Computed values

crystal	space group	system	functional	remark	result	expt.
sodium lanthanum titanate	#38	ε_biax = -1.2% in the (010) plane	DFT-PBEsol	-	E_strain 4.162 meV per atom; average in-plane stress (σxx + σyy)/2 (tensile > 0) -4.613 GPa	-
potassium chloride	-	-	GW (G0W0@PBE)	-	calculated energy band gap 8.07 eV	band gap 8.48 eV (NaCl structure)
Tl2TaNbO6	P4/mmm	+2% uniaxial strain along [110]	DFT-PBE	doubtful: the gap is so narrow that the bands may be crossed or inverted	calculated min. direct gap 0.062 eV	-
AgCu2Sn	P-6m2	-	RPBE	doubtful: it includes the strain energy of another functional's geometry	formation energy from the elements 0.31 eV per atom	-
tantalum zirconium carbide TaZrC₂	#123	-	MACE-MPA-0 (machine-learned potential)	-	elastic tensor component C44 204.7 GPa; Hill-averaged Poisson ratio 0.228; vL (polycrystal) 7.795 km s⁻¹; aggregate shear-wave velocity VS 4.628 km s⁻¹; ΘD (elastic) 665.5 K	-
cubic barium stannate	#221	-	DFT-PBE	-	conduction-band effective mass 0.12 m0	BaSnO3 (cubic perovskite, Pm-3m): electron mass 0.36 m_e (film, 7.6e+20 carriers per cm³, degenerate n-type, raised by nonparabolicity)
Y3In2Al2GaN8	Cm	+2.4% uniaxial strain along [100], other dimensions held	DFT-PBEsol	-	average nearest-neighbor distance 2.176 angstrom; min. Al–1NN distance 2.042 angstrom; largest Al–ligand distance in the first coordination shell 2.277 angstrom	-
strontium titanium tin oxide Sr₂TiSnO₆	#123	-	hybrid DFT (HSE06)	-	calculated min. direct gap 3.799 eV	-
TaW2Re	F-43m	-	PBE+SOC	-	formation energy from the elements -0.13 eV per atom	-
Al₂PAs	#160	-	GW (G0W0@PBE)	-	calculated energy band gap 2.06 eV	-
anatase-type zirconia	-	-	DFT-PBE	doubtful: it includes the strain energy of another functional's geometry	energy relative to the P21/c phase 7.39 meV per atom	-
hexagonal Mn₃Ga	#194	-	DFT-PBE	not the ground state	ρ 8.134 g cm⁻³; average nearest-neighbor distance 2.485 angstrom; unit-cell parameter a 5.146 angstrom; lattice constant c 4.175 angstrom; Ga-site bond length averaged over the 12 nearest neighbours 2.588 angstrom	a = 5.401 Å (powder, X-ray diffraction); Mn3Ga (tetragonal, I4/mmm): density 7184 kg/m³ (300 K, from X-ray cell)
indium gallium aluminum nitride InGa₆AlN₈	#8	+3% uniaxial deformation along [100]	DFT (LDA)	-	calculated energy band gap 1.32 eV	-
Mg14AgSb	P-6m2	-	SevenNet-l3i5 (machine-learned potential)	-	elastic tensor component C44 8.33 GPa; Hill-averaged Poisson ratio 0.395; vL (polycrystal) 4.482 km s⁻¹; aggregate shear-wave velocity VS 1.867 km s⁻¹; ΘD (elastic) 223.2 K	-
yttrium scandium nitride YSc₂N₃	#139	ε_biax = -0.75% in the (110) plane	DFT-PBEsol	-	mean density of states in a window of roughly ±0.2 eV centred on EF 0.026 states/eV per atom; E_strain 2.101 meV per atom; average in-plane stress (σxx + σyy)/2 (tensile > 0) -3.438 GPa	-
Ga₂CS	#156	+3% (0001) biaxial strain, out-of-plane dimension fixed	DFT (LDA)	without LO-TO splitting	highest Γ-point phonon frequency 629 cm^-1	-
barium strontium titanium oxide BaSr₂Ti₃O₉	#164	ε_biax = +1.5% in the (0001) plane	hybrid DFT (HSE06)	-	calculated min. direct gap 3.317 eV	-
Sb2AsPSe8	-	sheet	DFT (LDA)	-	ionization potential (IP) 5.52 eV	-
barium chloride	#62	-	DFT-PBEsol	without LO-TO splitting	highest Γ-point phonon frequency 205 cm^-1	-
HfZr2MoO8	Pmm2	-	PET-OMat-S (machine-learned potential)	-	G_Hill 88.64 GPa; VRH-averaged elastic modulus E 227.0 GPa	-
AgCrS2	R3m	+2% biaxial strain in the (0001) plane, other dimensions held	DFT-PBEsol	-	average nearest-neighbor distance 2.401 angstrom; min. Cr–1NN distance 2.381 angstrom; largest Cr–ligand distance in the first coordination shell 2.434 angstrom	-
KO₃Br	#160	-	DFT-PBE	-	unit-cell parameter a 6.049 angstrom; ρ 2.987 g cm⁻³; average nearest-neighbor distance 1.930 angstrom; min. Br–1NN distance 1.691 angstrom; largest Br–ligand distance in the first coordination shell 1.691 angstrom	a = 6.02, c = 8.16 Å (G0_7 type), density 3.27 g/cm³
zinc cadmium lead oxide ZnCdPb₂O₄	#107	-	r2SCAN+rVV10	-	ρ 7.913 g cm⁻³; average nearest-neighbor distance 2.174 angstrom; unit-cell parameter a 5.737 angstrom; lattice constant c 25.10 angstrom; Zn-site bond length averaged over the 4 nearest neighbours 2.034 angstrom	-
NbCo2Ru	P4/mmm	-	r2SCAN+rVV10	-	formation energy from the elements -0.01 eV per atom	-